compound  symmetry  experimental value  method  remark  highest phonon wavenumber at q = 0 (without LO–TO splitting) [cm⁻¹]
ScN  P63/mmc  ScN (Fm-3m): highest zone-centre phonon 340.7 cm⁻¹ (film, spectroscopic ellipsometry)  BLYP  without LO-TO splitting  492